Computed values

With GLLB-SC, we obtain for MgCdSnS3 (P3m1) (on the lattice of MgPbSnS3) a calculated smallest direct gap of 2.077 eV.
With PBEsol, we obtain for NaLiV2S4 (P-3m1) (remark: doubtful) a mean electronic relative permittivity of 14.42 and a long-wavelength refractive index (mean over directions) of 3.797.
Calculations on Ca2Pd3Ga (R-3m) with HSE06 yield a volume of 19.0 Å³/atom.
Calculations on Hf3Rh6Zn2Ga (Immm) with PBEsol (remark: without LO-TO splitting) yield a top optical phonon of 207 cm-1.
Calculations on tungsten digermanide (I4/mmm) (+1% uniaxial strain along [110]) with PBEsol yield a volume of 15.0 Å³/atom.
With r2SCAN, we obtain for Sn2Pb9Si (P3m1) a lowest optical phonon at the zone centre (negative if imaginary) of 13.09 cm⁻¹.
With DSH, we obtain for K2MgGeO4 (I-4) a calculated band gap of 7.83 eV.
With PBEsol, we obtain for aluminium nitride (R3m) (-1.6% uniaxial strain along [0001]) a calculated smallest direct gap of 4.057 eV. When AlN (F-43m) is measured, the smallest direct gap is 5.93 eV (film, spectroscopic ellipsometry).
With PBEsol, we obtain for SrCaO2 (R-3m) a mean electron mass of 0.52 m_e.
With r2SCAN, we obtain for Mo2RhPt (P4/mmm) a calculated band gap of 0.00 eV.
Calculations on In3Al2N5 (I-4m2) with PBEsol yield a volume of 13.3 Å³/atom.
Calculations on Na2LiRhCl6 (R3) (-0.8% uniaxial strain along [0001]) with r²SCAN+rVV10+SOC yield an energy relative to the unstrained cell of 0.095 meV/atom and a uniaxial stress, positive in tension of -0.170 GPa.
Calculations on Ta2TiGeSi5 (C2) with r2SCAN yield an energy of formation of -0.45 eV/atom.
With PET-OMat-S (machine-learned potential), we obtain for TaNiGe2 (P4/mmm) a lowest optical phonon at the zone centre (negative if imaginary) of 71.57 cm⁻¹.
Calculations on HfVI6 (P-31m) with r2SCAN (remark: not the ground state; doubtful: it includes the strain energy of another functional's geometry) yield an energy of formation of -1.16 eV/atom.
Calculations on YAg2Zn2 (I4/mmm) (+2.4% biaxial strain in the (110) plane) with r2SCAN (remark: without LO-TO splitting) yield a top optical phonon of 211 cm-1.